Q: What does PBE give for L12 LaPd3 (-3.6% biaxial strain in the (001) plane, other dimensions held) (remark: doubtful)?
A: The N(E) within ~0.2 eV of E_F is 0.235 states/eV per atom.

Task: estimate the r²SCAN result for tetragonal C2SiTa in P-4m2, #115.
Answer: N(E) within ~0.2 eV of E_F 0.217 states/eV per atom

Q: What does WC give for rhombohedral Sb (+2% biaxial strain in the (10-10) plane) (remark: doubtful)?
A: The N(E) within ~0.2 eV of E_F is 0.089 states/eV per atom.

Q: What does PBEsol give for Ni3Ge in Pm-3m (on the lattice of Ni3Sn) (remark: doubtful: the average over energy may be far from the value at the Fermi level itself, and can even change the other way)?
A: The N(E) within ~0.2 eV of E_F is 0.706 states/eV per atom.

Task: estimate the PBEsol result for α′-Ag3In in Pm-3m, #221.
Answer: N(E) within ~0.2 eV of E_F 0.290 states/eV per atom, average Fermi velocity 12.45 10⁵ m/s, isotropically averaged Drude plasma energy 8.427 eV and direction-averaged resistivity scaling figure of merit (ρ_0λ) 9.086 10⁻¹⁶ Ω m²

Task: estimate the rev-vdW-DF2 result for trigonal Ag2CuRu in P3m1, #156.
Answer: N(E) within ~0.2 eV of E_F 0.826 states/eV per atom and average Fermi velocity 4.002 10⁵ m/s

Task: estimate the PBE result for trigonal CN2Nb2Ta in P3m1, #156.
Answer: N(E) within ~0.2 eV of E_F 0.416 states/eV per atom

Q: What does PBEsol give for bcc K?
A: The N(E) within ~0.2 eV of E_F is 0.735 states/eV per atom, the average Fermi velocity is 8.368 10⁵ m/s, the isotropically averaged Drude plasma energy is 4.231 eV and the direction-averaged resistivity scaling figure of merit (ρ_0λ) is 21.75 10⁻¹⁶ Ω m².
Experimentally, K (Im-3m) has a plasma energy of 3.9 eV.

Task: estimate the PBEsol result for trigonal C2SiW in P3m1, #156 (on the lattice of WAlC2).
Answer: N(E) within ~0.2 eV of E_F 0.325 states/eV per atom, average Fermi velocity 3.829 10⁵ m/s, isotropically averaged Drude plasma energy 3.552 eV, ħω_p,ab 3.578 eV, free-carrier plasma energy in the c direction 3.499 eV and direction-averaged resistivity scaling figure of merit (ρ_0λ) 19.64 10⁻¹⁶ Ω m²

Task: estimate the r²SCAN result for B2 RuAl in Pm-3m (-0.75% biaxial strain in the (111) plane).
Answer: N(E) within ~0.2 eV of E_F 0.747 states/eV per atom, average Fermi velocity 5.858 10⁵ m/s, isotropically averaged Drude plasma energy 8.113 eV, ħω_p,ab 8.148 eV, free-carrier plasma energy in the c direction 8.043 eV and direction-averaged resistivity scaling figure of merit (ρ_0λ) 5.518 10⁻¹⁶ Ω m²

Task: estimate the PW91 result for TaN in P-62m (+1.5% shear strain between [11-20] and [1-100]).
Answer: N(E) within ~0.2 eV of E_F 0.095 states/eV per atom

Q: What does WC give for trigonal Hf2N3V in P-3m1, #164 (on the lattice of Hf2ZrN3)?
A: The N(E) within ~0.2 eV of E_F is 0.533 states/eV per atom.

Task: estimate the PBEsol result for cubic O3Re in Pm-3m, #221 (at 20 GPa).
Answer: N(E) within ~0.2 eV of E_F 0.197 states/eV per atom, average Fermi velocity 9.429 10⁵ m/s, isotropic shear modulus μ (Hill approximation) 141.5 GPa, VRH-averaged elastic modulus E 373.8 GPa, elastic modulus C11 867.0 GPa and elastic modulus C12 86.99 GPa
When O3Re (O3Re type, Pm-3m) at ambient pressure is measured, the C11 is 570 GPa (single crystal, 303 K, free vibration resonance) and the C12 is 7 GPa (single crystal, 303 K, free vibration resonance). When O3Re (cubic, Pm-3m) at ambient pressure is measured, the shear modulus is 110.4 GPa (300 K, Hill average from single-crystal elastic constants, ultrasonic pulse).

Task: estimate the LDA result for WC-type SZr in P-6m2, #187.
Answer: N(E) within ~0.2 eV of E_F 0.140 states/eV per atom

Q: What does PBE give for ZrPt3 in P63/mmc (remark: doubtful)?
A: The N(E) within ~0.2 eV of E_F is 0.205 states/eV per atom.

Task: estimate the PBEsol result for tetragonal As2CaPd2 in I4/mmm, #139.
Answer: N(E) within ~0.2 eV of E_F 0.363 states/eV per atom, isotropic shear modulus μ (Hill approximation) 30.63 GPa, VRH-averaged elastic modulus E 83.43 GPa, elastic modulus C11 149.7 GPa, elastic modulus C12 56.26 GPa and elastic modulus C13 86.18 GPa

Task: estimate the r²SCAN result for Hf2AlNbN4 in I-4m2.
Answer: N(E) within ~0.2 eV of E_F 0.219 states/eV per atom

Task: estimate the WC result for tetragonal Sb2Ti in I4/mcm, #140 (+1% biaxial strain in the (001) plane) (remark: doubtful).
Answer: N(E) within ~0.2 eV of E_F 0.283 states/eV per atom

Task: estimate the AM05 result for tetragonal CaNi2P2 in I4/mmm, #139.
Answer: N(E) within ~0.2 eV of E_F 0.423 states/eV per atom

Task: estimate the r²SCAN result for rock-salt TiN in Fm-3m (at 1.5 GPa).
Answer: N(E) within ~0.2 eV of E_F 0.406 states/eV per atom, average Fermi velocity 7.308 10⁵ m/s, isotropically averaged Drude plasma energy 7.897 eV and direction-averaged resistivity scaling figure of merit (ρ_0λ) 5.986 10⁻¹⁶ Ω m²
Experiment gives TiN (Fm-3m) at ambient pressure a plasma energy of 7 eV.

Task: estimate the PBE+D3 result for trigonal BGaP3Sb in P3m1, #156.
Answer: N(E) within ~0.2 eV of E_F 0.289 states/eV per atom

Task: estimate the revPBE result for Nb3Sb in Pm-3n (at 6 GPa) (remark: doubtful).
Answer: N(E) within ~0.2 eV of E_F 0.459 states/eV per atom

Q: What does r²SCAN give for Heusler TiNi2Ga in Fm-3m?
A: The N(E) within ~0.2 eV of E_F is 0.792 states/eV per atom and the average Fermi velocity is 3.073 10⁵ m/s.

Task: estimate the PBEsol result for trigonal AgAuInSb in P3m1, #156.
Answer: N(E) within ~0.2 eV of E_F 0.333 states/eV per atom, average Fermi velocity 9.654 10⁵ m/s, isotropically averaged Drude plasma energy 6.389 eV, ħω_p,ab 6.777 eV, free-carrier plasma energy in the c direction 5.533 eV and direction-averaged resistivity scaling figure of merit (ρ_0λ) 12.77 10⁻¹⁶ Ω m²

Task: estimate the PBEsol result for C40 NbSi2 in P6422.
Answer: N(E) within ~0.2 eV of E_F 0.391 states/eV per atom, isotropic shear modulus μ (Hill approximation) 149.8 GPa, VRH-averaged elastic modulus E 354.9 GPa, elastic modulus C11 374.2 GPa, elastic modulus C12 75.54 GPa and elastic modulus C13 82.79 GPa
In the lab, NbSi2 (P6422) shows a shear modulus of 153.2 GPa (single crystal, resonant ultrasound spectroscopy), a Young's modulus of 362.8 GPa, a C11 of 380.2 GPa (single crystal, resonant ultrasound spectroscopy), a C12 of 75.9 GPa (single crystal, resonant ultrasound spectroscopy) and a C13 of 88.3 GPa (single crystal, resonant ultrasound spectroscopy).

Q: What does PBE give for L10 AuCu in P4/mmm, #123?
A: The N(E) within ~0.2 eV of E_F is 0.311 states/eV per atom, the average Fermi velocity is 11.12 10⁵ m/s, the isotropically averaged Drude plasma energy is 8.337 eV, the ħω_p,ab is 8.416 eV, the free-carrier plasma energy in the c direction is 8.177 eV and the direction-averaged resistivity scaling figure of merit (ρ_0λ) is 8.162 10⁻¹⁶ Ω m².

Q: What does PBE give for hexagonal AlCu in P-6m2, #187?
A: The N(E) within ~0.2 eV of E_F is 0.240 states/eV per atom, the average Fermi velocity is 8.674 10⁵ m/s, the isotropically averaged Drude plasma energy is 6.382 eV, the ħω_p,ab is 6.356 eV, the free-carrier plasma energy in the c direction is 6.432 eV and the direction-averaged resistivity scaling figure of merit (ρ_0λ) is 12.25 10⁻¹⁶ Ω m².

Task: estimate the PBE result for hexagonal N2NbZr in P-6m2, #187.
Answer: N(E) within ~0.2 eV of E_F 0.380 states/eV per atom and average Fermi velocity 4.277 10⁵ m/s

Task: estimate the PBEsol result for hexagonal CN2NbTa2 in P-6m2, #187 (on the lattice of NbW2CN2).
Answer: N(E) within ~0.2 eV of E_F 0.364 states/eV per atom, isotropically averaged Drude plasma energy 4.122 eV, ħω_p,ab 4.768 eV, free-carrier plasma energy in the c direction 2.348 eV, direction-averaged resistivity scaling figure of merit (ρ_0λ) 13.56 10⁻¹⁶ Ω m² and basal-plane resistivity scaling figure of merit (ρ_0λ) 10.49 10⁻¹⁶ Ω m²

Task: estimate the PBEsol result for tetragonal CuRhTiW in P4mm, #99.
Answer: N(E) within ~0.2 eV of E_F 0.742 states/eV per atom, average Fermi velocity 2.705 10⁵ m/s, isotropically averaged Drude plasma energy 3.689 eV, ħω_p,ab 3.975 eV, free-carrier plasma energy in the c direction 3.037 eV and direction-averaged resistivity scaling figure of merit (ρ_0λ) 12.35 10⁻¹⁶ Ω m²

Q: What does PBE give for rock-salt AsSn (-1% uniaxial strain along [001])?
A: The N(E) within ~0.2 eV of E_F is 0.328 states/eV per atom, the average Fermi velocity is 14.53 10⁵ m/s, the elastic strain energy is 1.238 meV atom⁻¹ and the tension-positive uniaxial stress is -1.571 GPa.

Task: estimate the LDA+SOC result for C15 CaPt2 in Fd-3m.
Answer: N(E) within ~0.2 eV of E_F 0.688 states/eV per atom